Computed values

r2SCAN gives Eu2FeN3 (P-1) a volume per atom of 14.1 Å3/atom.

r2SCAN gives Ti2CO (R3m) a volume per atom of 10.0 Å3/atom.

r2SCAN predicts that ScY3As4 (Cmmm, #65) has a volume per atom of 23.7 Å3/atom.

r2SCAN gives Sc5Si4 (Pnma, #62) a volume per atom of 19.0 Å3/atom.

r2SCAN predicts that Ra2AmSbO6 (R-3m) has a volume per atom of 16.2 Å3/atom.

r2SCAN predicts that Rb3K2AtO6 (C2/m) has a volume per atom of 19.2 Å3/atom.

r2SCAN+rVV10 predicts that MgI2 (magnesium iodide) (R-3m, #166) has a volume per atom of 34.4 Å3/atom. In the lab, MgI2 (P-3m1) shows a volume of 34.18 Å³/atom (150 K, diffraction).

r2SCAN predicts that Sn2Au3Yb2 (R-3m, #166) has a volume per atom of 22.3 Å3/atom. As measured, it has a volume of 21.99 Å³/atom (294 K, diffraction).

r2SCAN+rVV10 predicts that InHg2TlBr8 (P-1, #2) has a volume per atom of 32.3 Å3/atom.

r2SCAN+rVV10 predicts that VCsSe3 (C2221, #20) has a volume per atom of 27.9 Å3/atom.

r2SCAN gives Sc2MgRh4Zn (R-3m) a volume per atom of 15.2 Å3/atom.

r2SCAN+rVV10 predicts that CsSrAcBr6 (P-31c) has a volume per atom of 44.3 Å3/atom.